Compound  Symmetry  Case  Functional  Remark  Result  expt.
hexagonal Th2CoAu3 intermetallic  P-6m2, hexagonal  -  r2SCAN  -  lattice constant a 4.651 Å; lattice constant c 7.104 Å; density 13.90 g/cm³; mean distance to the nearest neighbour 2.861 Å  -
1T-HfSe2  -  -  PBE+D3(BJ)  without LO-TO splitting  highest zone-center phonon frequency 219 cm⁻¹  -
trigonal Cu2CdSnO4 (copper cadmium tin oxide)  P-3m1, trigonal  +0.75% biaxial strain parallel to (0001)  PBEsol  -  spin polarisation near the Fermi level -36.13 %; largest spin moment on one atom 0.177 μB; energy relative to the unstrained cell 0.452 meV/atom; mean in-plane stress, positive in tension 0.872 GPa  -
tetragonal YOI  P4/nmm, tetragonal  in the BiOI lattice  PBE+D3(BJ)  -  mean distance to the nearest neighbour 2.642 Å; mean distance from the Y site to its 4 nearest neighbours 2.263 Å  -
tetragonal WO3  P4/ncc  +1.2% biaxial strain in the (001) plane  r2SCAN  doubtful  hole mass (harmonic mean over directions) 2.727 m_e  -
rhombohedral ordered MgBeTe0.5Se1.5  R3m, rhombohedral  -  PBEsol  -  bulk modulus 53 GPa  -
hexagonal La2O2S  P-3m1  -  HSE06@PBE  -  calculated band gap 4.28 eV  -
trigonal Ga2AlP2As  P3m1, trigonal  -  GFN1-xTB (tight binding)  -  bulk modulus 65 GPa  -
orthorhombic ordered Mo0.75W0.25S2  Pmm2, orthorhombic  -1.6% biaxial strain parallel to (010)  GFN1-xTB (tight binding)  doubtful: it relaxed to a cell whose proportions differ from the given one's by over 8%  hole mass (harmonic mean over directions) 1.074 m_e; energy relative to the unstrained cell 5.768 meV/atom; mean in-plane stress, positive in tension -3.381 GPa  -
tetragonal MgGeO3  I4/mcm, tetragonal  -  MACE-MPA-0 (machine-learned potential)  -  volume 9.8 Å³ per atom  MgGeO3 (C2/c): volume 10.88 Å³/atom (293 K, diffraction)
orthorhombic GeSiCSn  Pmm2, orthorhombic  -  PET-OMat-S (machine-learned potential)  -  volume 18.8 Å³ per atom  -
sinoite (Si2N2O)  -  -  PBE+U  -  volume 12.2 Å³ per atom  volume 11.76 Å³/atom (diffraction)
ZrSSe  -  ultrathin sheet  PBE  doubtful  ionization potential 5.83 eV  -
La2ScGaO6  P21/c  -  PBEsol  -  mean distance from the Ga site to its 6 nearest neighbours 1.997 Å  -
orthorhombic MgCo2O3 (magnesium cobalt oxide)  Cmc21, orthorhombic  -  r2SCAN  doubtful: it includes the strain energy of another functional's geometry  formation energy -1.64 eV per atom  -
orthorhombic Ga2AlAs2Sb  Imm2, orthorhombic  -2.25% uniaxial strain parallel to [100]  PBEsol  -  lowest optical phonon at the zone centre (negative if imaginary) 57.73 cm⁻¹  -